Calculated properties

NbGaSr2O6 (space group P4/mmm)
functional: SevenNet-l3i5 (machine-learned potential)
formation energy: -2.61 eV per atom

TaBiBa2O6 (space group R-3)
functional: SevenNet-0+D3(BJ) (machine-learned potential)
formation energy: -2.67 eV per atom

FeNbP (space group F-43m)
functional: r²SCAN
formation energy: -0.64 eV per atom

Ge2Pb3C3Sn2 (space group R3m)
functional: r²SCAN
remark: doubtful: it includes the strain energy of another functional's geometry
formation energy: 0.94 eV per atom

Y4ZnP4O (space group P-43m)
functional: SevenNet-0 (machine-learned potential)
formation energy: -1.54 eV per atom

Si2CO6 (space group C222)
functional: r²SCAN
formation energy: -2.27 eV per atom

beta-antimony(III) telluride
functional: PBE+D3(BJ)
formation energy: -0.08 eV per atom
experiment: Sb2Te3 (R-3m): formation enthalpy = -59.05 kJ/mol (powder, 298 K, EMF with glycerol electrolyte)

AuAg (space group P63/mmc)
functional: rSCAN
remark: doubtful: it includes the strain energy of another functional's geometry
formation energy: 0.16 eV per atom
experiment: Ag0.5Au0.5 (alloy, Fm-3m): formation enthalpy = -0.95 kcal/mol (solid solution)

ReWS3Se (space group P3m1)
functional: PBE+D3(BJ)
formation energy: -0.57 eV per atom

ZnHg2S3 (space group I-4m2)
functional: PET-OMat-S+D3(BJ) (machine-learned potential)
formation energy: -0.40 eV per atom

W2V2S3Se5 (space group Pm)
functional: optB88-vdW
remark: doubtful: it includes the strain energy of another functional's geometry
formation energy: -0.75 eV per atom

Ti2PbSiO6 (space group P4/mmm)
functional: GGA-PBE
formation energy: -2.01 eV per atom

In2Ti4BO (space group P-3m1)
functional: GGA-PBEsol
formation energy: -0.93 eV per atom

NaClF2 (space group R-3m)
functional: PBEsol+D3(BJ)
formation energy: -1.58 eV per atom

PbCd3S4 (space group Pm-3m)
functional: MS2
remark: doubtful: it includes the strain energy of another functional's geometry
formation energy: -0.48 eV per atom

GaTa (space group P4/mmm)
functional: PW91
formation energy: -0.09 eV per atom

chalcopyrite magnesium silicon arsenide
functional: PET-OMat-S (machine-learned potential)
formation energy: -0.30 eV per atom

Sn3Ge2Pb (space group Imm2)
functional: PET-OMat-S (machine-learned potential)
formation energy: 0.10 eV per atom

ordered Ta0.5Nb0.5SeTe (space group P3m1)
functional: r2SCAN+D3(BJ)
formation energy: -0.69 eV per atom

ordered Sn0.5Ge2.5C (space group P3m1)
functional: r²SCAN
remark: doubtful: it includes the strain energy of another functional's geometry
formation energy: 0.55 eV per atom

NaScSe2 (space group I41/amd)
functional: PET-MAD-S 1.6 (machine-learned potential)
formation energy: -1.77 eV per atom

ordered Ba0.5Sr0.5TiO3 (space group Fm-3m)
functional: r²SCAN
remark: doubtful: it includes the strain energy of another functional's geometry
formation energy: -3.39 eV per atom

AuMn2Si (space group P4/mmm)
functional: PET-OMat-S (machine-learned potential)
formation energy: -0.12 eV per atom

ordered Ga0.5Al1.5O3 (space group R3)
functional: LDA
remark: doubtful: it includes the strain energy of another functional's geometry
formation energy: -3.11 eV per atom